DFT results

According to MACE-MPA-0 (machine-learned potential), IrCoPbO6 in P-31c has a volume of 13 Å3/atom.

At the DFT (PBEsol) level, Co3Ir2Si5 in C2/m (+0.8% uniaxial strain along [100]) shows a volume of 12 Å3/atom.

According to HSE06 hybrid DFT, SnTiVN4 in Cmc2_1 has a volume of 10 Å3/atom.

According to MACE-MPA-0 (machine-learned potential), Cd3ZnSSe3 in P3m1 (+1.5% uniaxial strain along [1-100]) has a volume of 28 Å3/atom.

According to DFT (PBEsol), CdBiAsO5 in P-1 (-1.5% biaxial strain in the (001) plane) has a volume of 14 Å3/atom.

At the EAM (force field) level, PdNi2 in C2/m shows a volume of 12 Å3/atom.

At the PET-OMat-S (machine-learned potential) level, bismuth oxysulfide (Bi2O2S) in Pnnm (+1.5% biaxial strain in the (100) plane) shows a volume of 19 Å3/atom.

According to CHGNet 0.3.0 (machine-learned potential), Cd3Zn3SeTe5 in P2/m (at 6 GPa) has a volume of 23 Å3/atom.

At the r2SCAN+D3(BJ) level, C4H10N2O4 in Pccn (+2% biaxial strain in the (010) plane) shows a volume of 9 Å3/atom. In the lab, unstrained C4H10N2O4 (Pccn) shows a volume of 8.60 Å³/atom (293 K, diffraction).

According to r2SCAN meta-GGA, Pr2CuN3 in Immm has a volume of 14 Å3/atom.

At the r2SCAN+D3(BJ) level, TiPtSe4 in P2/m shows a volume of 22 Å3/atom.

At the DFT (PBEsol) level, alpha-bismuth(III) oxide (-1% uniaxial strain along [100]) shows a volume of 16 Å3/atom. Measurements on unstrained Bi2O3 (P21/c) find a volume of 16.47 Å³/atom (diffraction).

According to BEEF-vdW, TiMnAu6 in C2/m has a volume of 18 Å3/atom.

At the DFT (PBEsol) level, K3TeO3F3 in R3 (+3% biaxial strain in the (0001) plane) shows a volume of 18 Å3/atom.

At the optB88-vdW level, Pt2Co2GeSi3 in Pm shows a volume of 14 Å3/atom.

According to optB88-vdW, C5H3Cl2N in Fmm2 has a volume of 13 Å3/atom.